Simulation summary

| compound | symmetry | case | functional | remark | result | experimental value |
|---|---|---|---|---|---|---|
| tetragonal ordered Cd0.5Zn0.5Se | P-4m2 | +1% biaxial strain in the (001) plane | r²SCAN | - | CBM effective mass 0.11 m_0 | - |
| Ru4CoNiAl6 | Cmmm | +1% biaxial strain in the (001) plane | PBEsol | - | a-axis length 4.156 Å; b 12.48 Å; length of lattice vector c 5.932 Å; mass density 7.381 g/cc; average distance from each atom to its closest neighbor 2.528 Å; minimum first-shell distance around Ni 2.556 Å | - |
| monoclinic V2W3C2N3 | Pm | - | LDA | - | density of states N(E) averaged over approximately E_F ± 0.2 eV 0.193 states/eV per atom | - |
| tetragonal Ba2SnZrO6 | P4/mmm | - | PBE | - | volume per atom 15.1 A^3/atom | - |
| rhombohedral ordered SnS0.75Se0.25 | R-3m | at 1.5 GPa | PBE | - | a-axis length 4.137 Å; length of lattice vector c 40.48 Å; mass density 5.398 g/cc; average distance from each atom to its closest neighbor 2.914 Å | - |
| trigonal Au4CuAgSn6 | P3m1 | +1.5% uniaxial strain along [0001], other dimensions held | PBEsol | doubtful | E_strained − E_unstrained 2.443 meV/atom | - |
| monoclinic MnFeP2O6 | Cm | - | PBE | - | mass density 2.866 g/cc; average distance from each atom to its closest neighbor 1.664 Å; a-axis length 6.469 Å; b 5.666 Å; length of lattice vector c 9.008 Å; lattice angle β of the conventional cell 109.4 ° | - |
| cubic WOs2Al | Fm-3m | - | PBE | - | density of states N(E) averaged over approximately E_F ± 0.2 eV 0.711 states/eV per atom; mean Fermi velocity ⟨v_F⟩ 3.314 10⁵ m/s | - |
| hexagonal ordered W0.5Mo0.5Te2 | P-6m2 | - | LDA | doubtful | harmonic average of the effective mass of holes over crystal directions 0.546 m_0 | - |
| trigonal Nb3VC3Si | P3m1 | - | r²SCAN | - | volume per atom 12.0 A^3/atom | - |
| trigonal ordered AlSe0.75S0.25 | P3m1 | - | r²SCAN+D4 | - | volume per atom 24.3 A^3/atom | - |
| monoclinic In2Ga4PAs5 | Pm | +2.4% biaxial strain in the (001) plane | PBE | - | volume per atom 26.0 A^3/atom | - |
| orthorhombic Ba2ScTaO6 | Pmm2 | - | MACE-MPA-0 (machine-learned potential) | without LO-TO splitting | top zone-centre optical mode 734 cm⁻¹ | - |
| cubic Li2AgIn | F-43m | - | PBEsol | - | ΔH_f -0.31 eV atom⁻¹ | - |
| WReSe4 | - | sheet | LDA | - | vacuum work function 4.97 eV | - |
| GaP | - | -3% biaxial strain in the (001) plane, other dimensions held | PET-OMat-S (machine-learned potential) | without LO-TO splitting | top zone-centre optical mode 373 cm⁻¹ | unstrained GaP (F-43m): highest zone-centre phonon 366 cm⁻¹ (300 K, infrared reflectivity) |
| rhombohedral GaAlO3 | R3 | +3% biaxial strain in the (0001) plane | PBE+D3 | - | harmonic average of the effective mass of holes over crystal directions 1.553 m_0 | - |
| rhombohedral ordered Mg0.5Zn0.5O | R3m | at 4 GPa | PBE | - | volume per atom 12.1 A^3/atom | - |
| rhombohedral In3ScO6 | R3 | +4.5% shear strain between [1-100] and [11-20] | PBE | - | average distance from each atom to its closest neighbor 2.111 Å; minimum first-shell distance around O 2.068 Å; longest center-to-vertex distance in the O coordination polyhedron 2.319 Å | - |
| cubic Ag3Bi | Pm-3m | - | PBE | - | lowest q = 0 optical phonon frequency ν_opt (minus sign if imaginary) 57.64 cm⁻¹ | - |
| CdPTe3 | C2/m | - | TPSS | doubtful: it includes the strain energy of another functional's geometry | ΔH_f -0.05 eV atom⁻¹ | - |
| monoclinic ordered Ga0.5Al0.5 | C2/m | +3% biaxial strain in the (001) plane | r²SCAN | - | longest center-to-vertex distance in the Al coordination polyhedron 3.036 Å; lattice strain Δd/d_0 of the (001) planes -2.556 % | - |
| orthorhombic ordered SnS0.5Se0.25Te0.25 | Pmmm | - | SevenNet-0 (machine-learned potential) | without LO-TO splitting | top zone-centre optical mode 199 cm⁻¹ | - |
| Y2RhZn | P4/mmm | +3% biaxial strain in the (001) plane | PBEsol | doubtful | density of states N(E) averaged over approximately E_F ± 0.2 eV 0.711 states/eV per atom; mean Fermi velocity ⟨v_F⟩ 4.648 10⁵ m/s; E_strained − E_unstrained 14.05 meV/atom | - |
| cubic ordered Cd0.25Zn0.75Se | P-43m | +1.6% biaxial strain in the (001) plane, other dimensions held | PBEsol | - | average distance from each atom to its closest neighbor 2.499 Å; minimum first-shell distance around Cd 2.630 Å; longest center-to-vertex distance in the Cd coordination polyhedron 2.630 Å | - |
| orthorhombic FePdNi | Imm2 | - | LDA | - | net magnetization 1.23 μB per atom | - |
| hexagonal BN | P-6m2 | started as WC type | LDA | - | theoretical band gap E_g 0.00 eV | BN (phase not stated): band gap 6.4 eV (300 K, indirect) |
| ScInN2 | R-3m | - | PBEsol | - | theoretical band gap E_g 1.79 eV | - |
| TiSi3O8 | C2/m | - | r²SCAN | - | ΔH_f -2.93 eV atom⁻¹ | - |
| hexagonal Mn6IrPt | P-6m2 | - | r²SCAN | - | N(E_F) 0.825 states/eV per atom | - |
| rhombohedral ordered Ga0.5Al0.5P | R3m | - | PBEsol | without LO-TO splitting | top zone-centre optical mode 437 cm⁻¹ | - |
| cubic Mg3P2 | Pn-3m | - | PBE | - | lowest q = 0 optical phonon frequency ν_opt (minus sign if imaginary) -26.68 cm⁻¹ | - |